Relaxed structures from a DFT study of Li on Ge's site in Ge (Fd-3m)

They can include metastable forms and reference structures, such as a clean host or a free molecule. Learned potentials proposed many of the starting structures, and made any amorphous part.

A periodic cell (Ge127Li, charge -2, net moment 1 μB), relaxed in r2SCAN:
128
Lattice="11.353 -11.353 0 11.353 0 11.353 0 -11.353 11.353" pbc="T T T"
Ge 10.671 -9.253 2.129
Ge 7.805 -6.399 2.124
Ge 4.955 -3.55 2.123
Ge 2.109 -0.69 2.135
Ge 12.095 -13.481 3.546
Ge 9.227 -10.608 3.546
Ge 6.382 -7.812 3.553
Ge 3.54 -4.971 3.552
Ge 10.639 -12.067 4.947
Ge 13.481 -9.224 4.95
Ge 7.789 -9.24 4.975
Ge 4.959 -6.394 4.97
Ge 10.646 -6.384 4.975
Ge 2.114 -3.564 4.977
Ge 7.797 -3.552 4.968
Ge 4.971 -0.705 4.975
Ge 12.066 -16.333 6.394
Ge 9.227 -13.481 6.385
Ge 14.9 -13.492 6.384
Ge 6.375 -10.641 6.392
Ge 12.06 -10.647 6.375
Ge 3.542 -7.811 6.394
Ge 9.212 -7.807 6.385
Ge 6.38 -4.973 6.396
Ge 10.639 -14.911 7.8
Ge 7.796 -12.069 7.799
Ge 13.477 -12.068 7.798
Ge 4.954 -9.243 7.809
Ge 10.638 -9.23 7.797
Ge 16.323 -9.222 7.801
Ge 2.109 -6.403 7.813
Ge 7.802 -6.392 7.816
Ge 13.482 -6.386 7.799
Ge 4.961 -3.55 7.815
Ge 10.653 -3.549 7.802
Ge 7.806 -0.7 7.801
Ge 9.228 -16.333 9.231
Ge 14.899 -16.337 9.227
Ge 6.373 -13.479 9.23
Ge 12.061 -13.491 9.226
Ge 17.748 -13.488 9.226
Ge 14.903 -10.65 9.223
Ge 3.515 -10.592 9.248
Ge 9.214 -10.645 9.225
Ge 6.368 -7.806 9.228
Ge 12.054 -7.805 9.222
Ge 9.217 -4.958 9.228
Ge 12.112 -19.195 9.252
Ge 10.65 -17.769 10.635
Ge 7.796 -14.911 10.637
Ge 13.479 -14.914 10.644
Ge 4.938 -12.056 10.632
Ge 10.635 -12.07 10.638
Ge 16.328 -12.065 10.642
Ge 7.792 -9.227 10.643
Ge 13.478 -9.228 10.636
Ge 19.185 -9.238 10.631
Ge 10.641 -6.379 10.643
Ge 16.317 -6.388 10.631
Ge 13.469 -3.522 10.63
Ge 2.015 -9.343 10.727
Ge 4.952 -6.4 10.665
Ge 7.806 -3.547 10.665
Ge 10.738 -0.614 10.703
Ge 14.853 -19.206 11.988
Ge 17.734 -16.326 12.048
Ge 20.612 -13.445 11.985
Li 12.048 -22.021 12.149
Ge 9.245 -19.186 12.086
Ge 6.379 -16.329 12.066
Ge 12.06 -16.34 12.066
Ge 3.523 -13.463 12.082
Ge 9.214 -13.49 12.066
Ge 14.902 -13.488 12.062
Ge 6.364 -10.645 12.065
Ge 12.057 -10.649 12.063
Ge 17.757 -10.648 12.063
Ge 9.218 -7.804 12.062
Ge 14.899 -7.807 12.062
Ge 12.058 -4.948 12.063
Ge 13.485 -17.778 13.467
Ge 10.637 -14.914 13.476
Ge 16.325 -14.909 13.478
Ge 7.792 -12.064 13.476
Ge 13.477 -12.072 13.48
Ge 19.194 -12.07 13.467
Ge 4.928 -9.221 13.467
Ge 10.634 -9.229 13.479
Ge 16.322 -9.233 13.472
Ge 7.796 -6.384 13.479
Ge 13.472 -6.384 13.472
Ge 10.634 -3.512 13.465
Ge 14.895 -22.032 14.901
Ge 12.026 -19.165 14.899
Ge 17.724 -19.17 14.887
Ge 9.216 -16.33 14.906
Ge 14.889 -16.334 14.885
Ge 20.585 -16.31 14.885
Ge 6.375 -13.487 14.903
Ge 12.052 -13.491 14.905
Ge 17.749 -13.474 14.885
Ge 9.215 -10.651 14.907
Ge 14.896 -10.646 14.901
Ge 12.061 -7.81 14.901
Ge 16.316 -17.742 16.309
Ge 13.483 -14.911 16.315
Ge 19.16 -14.899 16.308
Ge 10.641 -12.064 16.326
Ge 16.322 -12.069 16.312
Ge 7.796 -9.222 16.317
Ge 13.473 -9.233 16.323
Ge 10.637 -6.384 16.312
Ge 17.737 -22.005 17.743
Ge 14.897 -19.164 17.735
Ge 20.584 -19.167 17.741
Ge 12.053 -16.324 17.742
Ge 17.738 -16.32 17.73
Ge 9.217 -13.49 17.745
Ge 14.892 -13.476 17.739
Ge 12.059 -10.649 17.759
Ge 19.157 -17.741 19.148
Ge 16.318 -14.902 19.148
Ge 13.483 -12.069 19.181
Ge 10.639 -9.225 19.181
Ge 20.598 -22.055 20.59
Ge 17.749 -19.166 20.582
Ge 14.892 -16.312 20.58
Ge 12.004 -13.462 20.59

A periodic cell (Ge53Li, charge -3), relaxed in r2SCAN with forces of up to 0.17 eV/Å left:
54
Lattice="8.5147 -8.5147 0 8.5147 0 8.5147 0 -8.5147 8.5147" pbc="T T T"
Ge 7.822 -6.349 2.027
Ge 2.146 -0.709 2.028
Ge 4.964 -3.55 2.143
Ge 9.316 -10.637 3.531
Ge 6.408 -7.707 3.522
Ge 3.545 -4.973 3.588
Ge 7.83 -9.2 4.886
Ge 10.634 -6.396 4.898
Ge 4.934 -6.427 5.007
Ge 2.091 -3.588 5.011
Ge 7.83 -3.52 5.005
Ge 4.989 -0.682 5.002
Ge 6.405 -10.618 6.33
Ge 9.245 -13.545 6.447
Ge 12.08 -10.669 6.398
Ge 3.48 -7.776 6.444
Ge 9.229 -7.801 6.369
Ge 6.36 -4.95 6.398
Ge 7.787 -12.065 7.77
Ge 4.952 -9.242 7.771
Ge 10.649 -9.226 7.792
Ge 7.802 -6.383 7.791
Ge 13.503 -6.364 7.775
Ge 10.665 -3.534 7.773
Ge 1.878 -6.628 7.949
Ge 4.959 -3.556 7.876
Ge 8.012 -0.509 7.878
Ge 11.968 -13.572 9.131
Ge 14.987 -10.56 9.119
Ge 9.217 -10.653 9.217
Ge 6.369 -7.814 9.215
Ge 12.082 -7.791 9.212
Ge 9.237 -4.952 9.213
Ge 6.367 -13.448 9.259
Ge 3.575 -10.668 9.26
Li 9.168 -16.375 9.54
Ge 10.638 -12.102 10.617
Ge 7.799 -9.227 10.637
Ge 13.546 -9.199 10.607
Ge 4.92 -6.395 10.615
Ge 10.65 -6.381 10.636
Ge 7.827 -3.491 10.608
Ge 12.061 -16.396 12.048
Ge 14.907 -13.473 11.992
Ge 12.076 -10.631 11.992
Ge 9.154 -13.471 12.057
Ge 6.387 -10.64 12.097
Ge 9.225 -7.804 12.071
Ge 13.488 -12.055 13.422
Ge 10.67 -9.241 13.463
Ge 7.786 -6.361 13.462
Ge 14.95 -16.342 14.933
Ge 12.06 -13.489 14.853
Ge 9.207 -10.596 14.934

A periodic cell (Ge127Li, charge -3), relaxed in r2SCAN with forces of up to 0.15 eV/Å left:
128
Lattice="11.353 -11.353 0 11.353 0 11.353 0 -11.353 11.353" pbc="T T T"
Li 10.957 -11.754 1.794
Ge 10.825 -9.279 1.923
Ge 2.076 -0.538 1.927
Ge 7.796 -6.399 2.139
Ge 4.96 -3.562 2.142
Ge 12.195 -13.446 3.533
Ge 9.267 -10.51 3.529
Ge 6.376 -7.81 3.583
Ge 3.545 -4.98 3.583
Ge 10.659 -12.049 4.924
Ge 13.479 -9.228 4.929
Ge 7.771 -9.248 5.006
Ge 4.939 -6.417 5.008
Ge 10.645 -6.399 4.978
Ge 2.108 -3.584 5.008
Ge 7.798 -3.557 4.994
Ge 4.955 -0.708 4.979
Ge 12.063 -16.364 6.443
Ge 9.243 -13.464 6.367
Ge 14.902 -13.504 6.404
Ge 6.345 -10.645 6.441
Ge 12.069 -10.642 6.378
Ge 9.204 -7.808 6.403
Ge 6.372 -4.985 6.417
Ge 3.525 -7.832 6.454
Ge 10.631 -14.904 7.804
Ge 7.803 -12.076 7.804
Ge 13.477 -12.07 7.807
Ge 10.639 -9.234 7.806
Ge 16.321 -9.223 7.805
Ge 7.779 -6.414 7.842
Ge 13.485 -6.387 7.804
Ge 4.944 -3.575 7.842
Ge 10.649 -3.55 7.833
Ge 7.805 -0.703 7.833
Ge 4.886 -9.291 7.894
Ge 2.066 -6.469 7.894
Ge 9.225 -16.326 9.24
Ge 6.378 -13.478 9.24
Ge 12.06 -13.494 9.238
Ge 17.737 -13.501 9.241
Ge 14.903 -10.65 9.232
Ge 9.212 -10.647 9.238
Ge 12.057 -7.807 9.231
Ge 9.208 -4.974 9.241
Ge 14.881 -16.372 9.256
Ge 6.334 -7.828 9.257
Ge 12.103 -19.298 9.386
Ge 3.405 -10.601 9.386
Ge 10.632 -17.77 10.636
Ge 7.793 -14.91 10.645
Ge 4.931 -12.074 10.635
Ge 13.481 -9.227 10.649
Ge 19.19 -9.22 10.645
Ge 16.322 -6.384 10.645
Ge 13.488 -3.518 10.648
Ge 13.468 -14.928 10.661
Ge 10.634 -12.073 10.652
Ge 16.327 -12.065 10.657
Ge 7.779 -9.24 10.663
Ge 4.885 -6.468 10.713
Ge 10.643 -6.384 10.659
Ge 7.789 -3.568 10.676
Ge 10.878 -0.479 10.689
Ge 1.687 -9.662 11.05
Ge 20.634 -13.426 11.934
Ge 14.737 -19.319 11.996
Ge 9.239 -19.166 12.118
Ge 12.049 -16.357 12.085
Ge 17.701 -16.358 12.061
Ge 6.383 -16.327 12.092
Ge 3.545 -13.473 12.122
Ge 9.211 -13.495 12.082
Ge 14.896 -13.492 12.07
Ge 6.346 -10.659 12.083
Ge 12.058 -10.65 12.078
Ge 17.765 -10.642 12.071
Ge 9.214 -7.811 12.073
Ge 14.902 -7.804 12.078
Ge 12.065 -4.943 12.072
Ge 13.485 -17.79 13.481
Ge 10.636 -14.918 13.493
Ge 16.326 -14.905 13.489
Ge 7.786 -12.071 13.492
Ge 13.478 -12.073 13.497
Ge 19.225 -12.045 13.473
Ge 4.913 -9.223 13.481
Ge 10.634 -9.23 13.496
Ge 16.326 -9.232 13.488
Ge 7.799 -6.382 13.49
Ge 13.473 -6.383 13.49
Ge 10.659 -3.484 13.475
Ge 14.875 -22.057 14.883
Ge 12.005 -19.183 14.883
Ge 17.722 -19.175 14.89
Ge 9.21 -16.333 14.928
Ge 14.888 -16.336 14.89
Ge 20.594 -16.293 14.882
Ge 6.375 -13.497 14.929
Ge 12.05 -13.493 14.923
Ge 17.769 -13.463 14.88
Ge 9.213 -10.657 14.92
Ge 14.899 -10.645 14.919
Ge 12.06 -7.809 14.922
Ge 16.32 -17.74 16.316
Ge 13.484 -14.916 16.326
Ge 19.164 -14.895 16.313
Ge 10.638 -12.067 16.346
Ge 16.333 -12.072 16.32
Ge 7.79 -9.225 16.325
Ge 13.47 -9.238 16.348
Ge 10.633 -6.374 16.322
Ge 14.89 -19.171 17.731
Ge 20.579 -19.167 17.743
Ge 17.74 -16.319 17.741
Ge 14.895 -13.478 17.743
Ge 17.737 -22.014 17.756
Ge 12.046 -16.324 17.755
Ge 9.214 -13.491 17.773
Ge 12.053 -10.654 17.787
Ge 19.158 -17.741 19.158
Ge 16.32 -14.9 19.158
Ge 13.504 -12.069 19.193
Ge 10.638 -9.204 19.192
Ge 20.607 -22.029 20.601
Ge 17.746 -19.167 20.593
Ge 14.892 -16.313 20.592
Ge 12.031 -13.455 20.601

A periodic cell (Ge127Li, charge -3), relaxed in r2SCAN with forces of up to 0.15 eV/Å left:
128
Lattice="11.353 -11.353 0 11.353 0 11.353 0 -11.353 11.353" pbc="T T T"
Ge 10.674 -9.228 2.049
Ge 7.791 -6.374 2.129
Ge 4.98 -3.562 2.129
Ge 2.119 -0.686 2.051
Ge 12.142 -13.466 3.534
Ge 9.247 -10.563 3.529
Ge 6.385 -7.805 3.567
Ge 3.55 -4.969 3.565
Ge 10.659 -12.047 4.91
Ge 13.471 -9.235 4.918
Ge 7.794 -9.242 4.98
Ge 4.958 -6.395 4.981
Ge 10.654 -6.374 4.985
Ge 2.112 -3.564 4.984
Ge 7.807 -3.545 4.978
Ge 4.977 -0.697 4.984
Ge 12.069 -16.33 6.406
Ge 9.245 -13.46 6.358
Ge 14.905 -13.493 6.393
Ge 6.378 -10.635 6.405
Ge 12.063 -10.643 6.372
Ge 3.544 -7.81 6.416
Ge 9.213 -7.801 6.392
Ge 6.383 -4.97 6.404
Ge 10.637 -14.895 7.794
Ge 7.809 -12.069 7.795
Ge 13.481 -12.06 7.797
Ge 4.947 -9.255 7.83
Ge 10.644 -9.225 7.797
Ge 16.318 -9.217 7.796
Ge 2.1 -6.407 7.829
Ge 7.801 -6.39 7.825
Ge 13.488 -6.389 7.795
Ge 4.964 -3.551 7.825
Ge 10.661 -3.541 7.818
Ge 7.815 -0.69 7.82
Ge 9.232 -16.323 9.227
Ge 14.9 -16.341 9.237
Ge 6.38 -13.473 9.227
Ge 12.067 -13.486 9.225
Ge 17.755 -13.489 9.236
Ge 9.22 -10.64 9.226
Ge 14.906 -10.645 9.226
Ge 6.364 -7.806 9.237
Ge 12.059 -7.801 9.226
Ge 9.217 -4.954 9.236
Ge 12.102 -19.202 9.271
Ge 3.502 -10.603 9.271
Ge 10.637 -17.763 10.637
Ge 7.8 -14.904 10.634
Ge 13.479 -14.912 10.646
Ge 4.939 -12.069 10.638
Ge 10.641 -12.065 10.639
Ge 16.333 -12.059 10.645
Ge 7.792 -9.229 10.647
Ge 13.484 -9.222 10.639
Ge 19.186 -9.219 10.639
Ge 10.646 -6.375 10.646
Ge 16.324 -6.383 10.633
Ge 13.488 -3.522 10.638
Ge 4.944 -6.408 10.682
Ge 7.817 -3.537 10.681
Ge 10.78 -0.578 10.702
Ge 1.967 -9.383 10.752
Ge 14.834 -19.224 11.998
Ge 20.639 -13.423 11.987
Ge 9.212 -19.143 12.112
Ge 6.385 -16.322 12.076
Ge 12.058 -16.34 12.068
Ge 17.735 -16.324 12.054
Ge 3.561 -13.496 12.113
Ge 9.22 -13.486 12.067
Ge 14.906 -13.485 12.061
Ge 6.363 -10.648 12.068
Ge 12.062 -10.644 12.07
Ge 17.761 -10.639 12.066
Ge 9.219 -7.801 12.061
Ge 14.905 -7.802 12.067
Ge 12.069 -4.948 12.066
Li 12.024 -22.036 12.249
Ge 13.475 -17.782 13.475
Ge 10.643 -14.908 13.48
Ge 16.329 -14.901 13.483
Ge 7.798 -12.062 13.48
Ge 13.487 -12.067 13.485
Ge 19.215 -12.048 13.467
Ge 4.92 -9.233 13.475
Ge 10.639 -9.22 13.485
Ge 16.327 -9.225 13.481
Ge 7.803 -6.379 13.484
Ge 13.482 -6.38 13.48
Ge 10.659 -3.496 13.467
Ge 14.889 -22.068 14.893
Ge 11.994 -19.165 14.895
Ge 17.722 -19.172 14.882
Ge 9.222 -16.32 14.917
Ge 14.89 -16.334 14.881
Ge 20.596 -16.296 14.878
Ge 6.385 -13.482 14.918
Ge 12.059 -13.486 14.91
Ge 17.765 -13.461 14.878
Ge 9.22 -10.647 14.91
Ge 14.905 -10.641 14.911
Ge 12.066 -7.802 14.911
Ge 16.318 -17.741 16.307
Ge 13.487 -14.912 16.317
Ge 19.166 -14.893 16.306
Ge 10.644 -12.062 16.331
Ge 16.334 -12.067 16.316
Ge 7.794 -9.22 16.317
Ge 13.48 -9.227 16.332
Ge 10.639 -6.373 16.315
Ge 14.886 -19.173 17.715
Ge 20.584 -19.163 17.735
Ge 17.742 -16.318 17.728
Ge 14.897 -13.476 17.735
Ge 17.745 -22.005 17.756
Ge 12.054 -16.314 17.755
Ge 9.223 -13.482 17.761
Ge 12.062 -10.645 17.765
Ge 19.16 -17.737 19.147
Ge 16.322 -14.901 19.146
Ge 13.491 -12.071 19.178
Ge 10.635 -9.215 19.178
Ge 20.606 -22.038 20.606
Ge 17.748 -19.164 20.58
Ge 14.895 -16.314 20.579
Ge 12.022 -13.457 20.603

A periodic cell (Ge127Li, charge -3), relaxed in r2SCAN:
128
Lattice="11.353 -11.353 0 11.353 0 11.353 0 -11.353 11.353" pbc="T T T"
Ge 10.722 -9.308 2.073
Ge 7.809 -6.391 2.113
Ge 4.961 -3.543 2.111
Ge 2.043 -0.624 2.053
Ge 12.118 -13.455 3.524
Ge 9.239 -10.585 3.533
Ge 6.394 -7.798 3.556
Ge 3.548 -4.953 3.552
Ge 10.641 -12.064 4.936
Ge 13.482 -9.223 4.934
Ge 7.801 -9.243 4.973
Ge 4.958 -6.388 4.968
Ge 10.663 -6.385 4.97
Ge 2.104 -3.546 4.968
Ge 7.806 -3.543 4.967
Ge 4.964 -0.689 4.965
Ge 12.071 -16.323 6.39
Ge 9.235 -13.473 6.382
Ge 14.903 -13.485 6.372
Ge 6.381 -10.633 6.391
Ge 12.061 -10.643 6.361
Ge 3.548 -7.804 6.398
Ge 9.219 -7.8 6.375
Ge 6.383 -4.966 6.386
Ge 10.64 -14.909 7.808
Ge 7.8 -12.067 7.806
Ge 13.48 -12.061 7.792
Ge 4.964 -9.243 7.812
Ge 10.646 -9.226 7.794
Ge 16.327 -9.222 7.806
Ge 2.109 -6.391 7.812
Ge 7.808 -6.389 7.81
Ge 13.487 -6.381 7.806
Ge 4.962 -3.544 7.81
Ge 10.662 -3.547 7.81
Ge 7.807 -0.692 7.809
Ge 9.239 -16.336 9.243
Ge 14.904 -16.331 9.222
Ge 6.377 -13.47 9.241
Ge 12.068 -13.485 9.221
Ge 17.748 -13.485 9.222
Ge 9.221 -10.638 9.221
Ge 14.903 -10.649 9.221
Ge 6.375 -7.801 9.223
Ge 12.059 -7.803 9.223
Ge 9.219 -4.955 9.223
Ge 12.128 -19.19 9.258
Ge 3.522 -10.582 9.252
Ge 7.801 -14.911 10.643
Ge 13.48 -14.913 10.648
Ge 4.929 -12.061 10.648
Ge 10.639 -12.069 10.643
Ge 16.331 -12.062 10.648
Ge 7.795 -9.226 10.648
Ge 13.487 -9.223 10.646
Ge 10.647 -6.374 10.647
Ge 16.328 -6.381 10.642
Ge 13.481 -3.509 10.648
Ge 10.649 -17.786 10.653
Ge 2.061 -9.305 10.736
Ge 19.201 -9.23 10.652
Ge 4.966 -6.387 10.667
Ge 7.803 -3.549 10.668
Ge 10.716 -0.646 10.729
Ge 14.88 -19.18 12.01
Ge 20.593 -13.462 12.011
Li 12.048 -21.994 12.069
Ge 9.254 -19.19 12.131
Ge 6.385 -16.32 12.078
Ge 12.062 -16.343 12.064
Ge 17.738 -16.322 12.055
Ge 3.518 -13.45 12.123
Ge 9.217 -13.487 12.068
Ge 14.903 -13.486 12.06
Ge 6.362 -10.642 12.063
Ge 12.06 -10.645 12.065
Ge 17.76 -10.643 12.064
Ge 9.221 -7.8 12.059
Ge 14.906 -7.798 12.068
Ge 12.061 -4.941 12.064
Ge 13.48 -17.776 13.485
Ge 10.644 -14.914 13.483
Ge 16.324 -14.907 13.49
Ge 7.792 -12.061 13.482
Ge 13.486 -12.066 13.49
Ge 19.191 -12.062 13.487
Ge 4.933 -9.226 13.486
Ge 10.64 -9.222 13.489
Ge 16.333 -9.224 13.483
Ge 7.802 -6.384 13.491
Ge 13.479 -6.373 13.482
Ge 10.643 -3.513 13.487
Ge 14.874 -22.053 14.876
Ge 12.003 -19.177 14.882
Ge 17.731 -19.17 14.895
Ge 9.217 -16.329 14.907
Ge 14.89 -16.332 14.894
Ge 20.589 -16.312 14.895
Ge 6.373 -13.484 14.904
Ge 12.058 -13.487 14.906
Ge 17.748 -13.472 14.895
Ge 9.219 -10.649 14.906
Ge 14.906 -10.638 14.907
Ge 12.067 -7.8 14.906
Ge 16.32 -17.744 16.325
Ge 13.488 -14.905 16.33
Ge 19.162 -14.9 16.324
Ge 10.648 -12.06 16.334
Ge 16.323 -12.069 16.33
Ge 7.804 -9.222 16.332
Ge 13.478 -9.229 16.334
Ge 10.639 -6.387 16.332
Ge 17.738 -22.009 17.741
Ge 14.89 -19.169 17.734
Ge 12.051 -16.318 17.742
Ge 17.742 -16.322 17.744
Ge 9.221 -13.484 17.749
Ge 20.591 -19.174 17.76
Ge 14.889 -13.471 17.758
Ge 12.063 -10.644 17.767
Ge 19.163 -17.745 19.17
Ge 16.321 -14.899 19.167
Ge 13.479 -12.061 19.204
Ge 10.648 -9.232 19.208
Ge 20.603 -22.063 20.608
Ge 17.752 -19.173 20.595
Ge 14.889 -16.309 20.592
Ge 12 -13.458 20.603

A periodic cell (Ge53Li, charge -3), relaxed in r2SCAN with forces of up to 0.21 eV/Å left:
54
Lattice="8.5147 -8.5147 0 8.5147 0 8.5147 0 -8.5147 8.5147" pbc="T T T"
Li 8.616 -7.268 1.374
Ge 4.925 -3.535 2.022
Ge 1.909 -0.498 1.95
Ge 7.058 -5.645 2.851
Ge 9.343 -10.666 3.478
Ge 6.415 -7.915 3.515
Ge 3.603 -5.015 3.523
Ge 7.867 -9.315 4.902
Ge 10.727 -6.459 4.906
Ge 2.14 -3.632 4.927
Ge 5.021 -0.756 4.918
Ge 4.95 -6.503 4.969
Ge 7.895 -3.551 4.982
Ge 12.104 -10.713 6.337
Ge 6.382 -10.647 6.348
Ge 9.245 -7.839 6.34
Ge 6.395 -5.005 6.336
Ge 9.296 -13.576 6.393
Ge 3.455 -7.78 6.452
Ge 7.833 -12.095 7.702
Ge 13.495 -6.432 7.695
Ge 10.674 -9.275 7.751
Ge 4.919 -9.249 7.767
Ge 7.816 -6.417 7.77
Ge 4.989 -3.604 7.797
Ge 10.647 -3.517 7.771
Ge 1.846 -6.67 7.992
Ge 8.04 -0.443 7.974
Ge 12.01 -13.596 9.081
Ge 6.367 -13.482 9.099
Ge 14.992 -10.617 9.067
Ge 9.231 -10.687 9.19
Ge 6.375 -7.839 9.193
Ge 12.088 -7.83 9.184
Ge 9.239 -4.976 9.193
Ge 3.435 -10.55 9.258
Ge 10.697 -12.12 10.567
Ge 7.807 -9.261 10.612
Ge 13.53 -9.293 10.556
Ge 4.932 -6.412 10.594
Ge 10.657 -6.412 10.608
Ge 7.817 -3.524 10.589
Ge 12.072 -16.449 11.996
Ge 9.324 -13.515 12.049
Ge 14.916 -13.506 11.98
Ge 6.41 -10.732 12.036
Ge 12.064 -10.652 12.016
Ge 9.229 -7.83 12.05
Ge 13.495 -12.086 13.415
Ge 10.652 -9.255 13.476
Ge 7.793 -6.391 13.453
Ge 14.96 -16.411 14.886
Ge 12.056 -13.487 14.863
Ge 9.177 -10.568 14.975

A periodic cell (Ge53Li, charge -3), relaxed in r2SCAN with forces of up to 0.20 eV/Å left:
54
Lattice="8.5147 -8.5147 0 8.5147 0 8.5147 0 -8.5147 8.5147" pbc="T T T"
Li 8.943 -8.074 1.157
Ge 7.851 -6.3 2.029
Ge 2.191 -0.685 2.031
Ge 4.956 -3.558 2.164
Ge 9.342 -10.629 3.535
Ge 6.426 -7.691 3.517
Ge 3.543 -4.987 3.615
Ge 7.847 -9.19 4.881
Ge 10.649 -6.389 4.916
Ge 4.919 -6.455 5.034
Ge 2.077 -3.613 5.04
Ge 7.817 -3.541 5.01
Ge 4.978 -0.701 5.006
Ge 6.424 -10.606 6.327
Ge 12.074 -10.684 6.41
Ge 9.239 -7.799 6.378
Ge 6.348 -4.964 6.411
Ge 9.242 -13.589 6.503
Ge 3.444 -7.788 6.501
Ge 7.793 -12.057 7.772
Ge 4.969 -9.243 7.775
Ge 10.659 -9.223 7.801
Ge 7.806 -6.384 7.799
Ge 13.517 -6.36 7.782
Ge 10.674 -3.532 7.782
Ge 7.981 -0.55 7.812
Ge 4.933 -3.586 7.894
Ge 1.773 -6.74 8.081
Ge 11.934 -13.613 9.144
Ge 14.982 -10.574 9.111
Ge 9.223 -10.651 9.225
Ge 6.381 -7.817 9.229
Ge 12.095 -7.786 9.217
Ge 9.243 -4.95 9.217
Ge 6.368 -13.428 9.262
Ge 3.593 -10.668 9.263
Ge 10.653 -12.09 10.625
Ge 13.565 -9.192 10.605
Ge 4.937 -6.388 10.626
Ge 10.657 -6.38 10.64
Ge 7.843 -3.478 10.61
Ge 7.809 -9.23 10.653
Ge 14.925 -13.46 11.995
Ge 12.098 -10.622 11.996
Ge 12.081 -16.378 12.065
Ge 9.181 -13.457 12.074
Ge 6.389 -10.645 12.103
Ge 9.233 -7.801 12.08
Ge 13.506 -12.047 13.426
Ge 10.681 -9.241 13.465
Ge 7.793 -6.356 13.467
Ge 14.937 -16.34 14.909
Ge 12.079 -13.477 14.862
Ge 9.216 -10.619 14.909

A periodic cell (Ge53Li, charge -3), relaxed in r2SCAN with forces of up to 0.19 eV/Å left:
54
Lattice="8.5147 -8.5147 0 8.5147 0 8.5147 0 -8.5147 8.5147" pbc="T T T"
Ge 7.8 -6.364 2.044
Ge 2.093 -0.678 2.047
Ge 4.948 -3.521 2.16
Ge 6.394 -7.697 3.545
Ge 9.282 -10.599 3.552
Ge 3.526 -4.948 3.599
Ge 7.8 -9.183 4.925
Ge 10.609 -6.385 4.927
Ge 4.932 -6.402 5.008
Ge 2.075 -3.54 5.006
Ge 7.833 -3.495 5.028
Ge 4.984 -0.644 5.026
Ge 9.256 -13.493 6.445
Ge 6.383 -10.603 6.377
Ge 12.068 -10.64 6.413
Ge 9.205 -7.785 6.406
Ge 3.492 -7.734 6.448
Ge 6.351 -4.928 6.415
Ge 7.776 -12.059 7.801
Ge 4.926 -9.215 7.803
Ge 10.633 -9.21 7.822
Ge 7.781 -6.361 7.825
Ge 13.479 -6.355 7.806
Ge 10.638 -3.518 7.811
Ge 1.971 -6.498 7.906
Ge 4.951 -3.527 7.891
Ge 7.966 -0.517 7.955
Ge 11.984 -13.524 9.167
Ge 9.203 -10.642 9.246
Ge 14.955 -10.551 9.156
Ge 6.35 -7.793 9.249
Ge 6.345 -13.439 9.286
Ge 3.543 -10.639 9.289
Ge 12.066 -7.783 9.252
Ge 9.206 -4.928 9.255
Li 9.24 -16.251 9.415
Ge 10.616 -12.094 10.653
Ge 7.79 -9.206 10.665
Ge 13.519 -9.198 10.653
Ge 4.894 -6.384 10.653
Ge 10.625 -6.367 10.663
Ge 7.793 -3.472 10.653
Ge 14.883 -13.466 12.042
Ge 12.044 -10.622 12.046
Ge 12.025 -16.393 12.075
Ge 9.123 -13.477 12.077
Ge 6.376 -10.617 12.124
Ge 9.207 -7.784 12.111
Ge 13.467 -12.042 13.471
Ge 10.639 -9.221 13.516
Ge 7.773 -6.35 13.515
Ge 12.031 -13.478 14.888
Ge 14.941 -16.343 14.993
Ge 9.165 -10.573 14.995
